Simulation summary

## Ge2 Mg2 N1 Sb3 (space group C2)
r2SCAN results
E_form: -0.16 eV atom⁻¹

## Co1 O4 V1 (space group P2/c)
BLYP results
average DOS within approximately ±0.4 eV of the Fermi level: 0.339 states/eV per atom

## Bi1 Cs1 Se2 (space group R3m)
GW (G0W0 from r2SCAN) results
computed VBM–CBM gap: 1.79 eV

## Ge1 Mn1 O3 (space group R32)
rigid-ion Morse (force field) results
remark: not the ground state
lowest q = 0 optical phonon frequency ν_opt (minus sign if imaginary): 125.4 cm^-1

## MnAu5 (space group Amm2)
r2SCAN results
cell volume per atom: 17.3 A^3/atom

## O1 Rb6 Se2 (space group P-3m1)
LDA results
computed VBM–CBM gap: 1.26 eV

## MoCu2Al (space group P4/mmm)
PBEsol results
lowest q = 0 optical phonon frequency ν_opt (minus sign if imaginary): 152.5 cm^-1

## SrAuO2 (space group R-3m)
r2SCAN results
bulk modulus: 62 GPa

## N (space group P6_3/mmc)
HSE06+D3 results
remark: doubtful: two programs disagree under rev-vdW-DF2
lattice constant c: 7.426 Å
observed: a = 4.04, c = 6.62 Å (β, A3, 40 K)

## F3 Hg1 K1 (space group Pm-3m)
TPSS results
cell volume per atom: 19.3 A^3/atom
observed: F3 Hg1 K1 (Cmmm): volume 17.15 Å³/atom (diffraction)

## Ag1 C2 Rb1 (space group P4_2/mmc)
PET-OMAD-S (machine-learned potential) results
elastic modulus C44: 1.65 GPa
Poisson's ratio (Hill): 0.302

## ferroelectric LiTaO3
GW (G0W0 from r2SCAN) results
computed lowest direct bandgap: 5.540 eV
observed: smallest direct gap 4.9 eV (298 K)

## InGa4AlP6 (space group Pmm2), +3% uniaxial strain along [001], other dimensions held
r2SCAN results
remark: doubtful
electron effective mass m*: 0.36 m₀

## Al1 Cr4 N3 (space group P6_3/mmc), in the Ti4AlN3 lattice
r2SCAN results
net magnetic moment μ: 1.40 μ_B/atom

## Sc6CN2 (space group C2/m)
MACE-MPA-0 (machine-learned potential) results
bulk modulus: 93 GPa

## C2H9N4Te4P (space group Cc), external pressure of 2.5 GPa
rVV10 results
electron effective mass m*: 0.77 m₀

## Ga2 Sr1 (space group P6/mmm)
PET-OMAD-S (machine-learned potential) results
E_form: -0.51 eV atom⁻¹

## GdCuO3 (space group R-3c)
OFR2 results
net magnetic moment μ: 1.39 μ_B/atom

## Co2PtPd (space group Pmmm)
r2SCAN results
net magnetic moment μ: 1.20 μ_B/atom

## In3AlGa2P3Sb3 (space group P31c)
r2SCAN results
E_form: -0.30 eV atom⁻¹

## CrPd3As2 (space group Ibam)
PBEsol results
net magnetic moment μ: 0.31 μ_B/atom

## Mo2 N2 Si1 Ti1 (space group P4mm)
PBEsol results
E_form: -0.39 eV atom⁻¹

## Na2LiCu3Si6 (space group R32)
optB86b-vdW results
computed VBM–CBM gap: 0.00 eV

## N4 Ru1 (space group P-1)
PBEsol results
E_form: 0.45 eV atom⁻¹

## S2 Sc1 Sr1 (space group R-3m)
HSE06 results
bulk modulus: 77 GPa

## Cl1 Hg2 N1 (space group P6_3/mmc)
r2SCAN results
E_form: 0.05 eV atom⁻¹

## Pt3 S4 Se4 Sn1 (space group P3m1), external pressure of 0.5 GPa
SCAN+rVV10 results
cell volume per atom: 20.8 A^3/atom

## ordered CsLaTe0.5Se1.5 (space group P3m1)
HSE06 results
cell volume per atom: 37.9 A^3/atom

## ordered In0.5Ga0.5BAs2 (space group Cm)
PET-MAD-S 1.6 (machine-learned potential) results
remark: without LO-TO splitting
highest optical phonon frequency at Γ: 607 cm^-1

## A15 Nb3Si, biaxially strained by -1.5% in the (001) plane
LDA results
computed VBM–CBM gap: 0.00 eV
observed: unstrained Nb3Si (A15, Pm-3n): band gap 0 eV (a metal, no gap)

## Ag2 Ge1 Mg1 Se4 (space group Fmm2)
revM11 results
computed VBM–CBM gap: 5.50 eV

## Mg4 Se5 Sn1 (space group R-3m)
r2SCAN+D3(BJ) results
computed lowest direct bandgap: 1.885 eV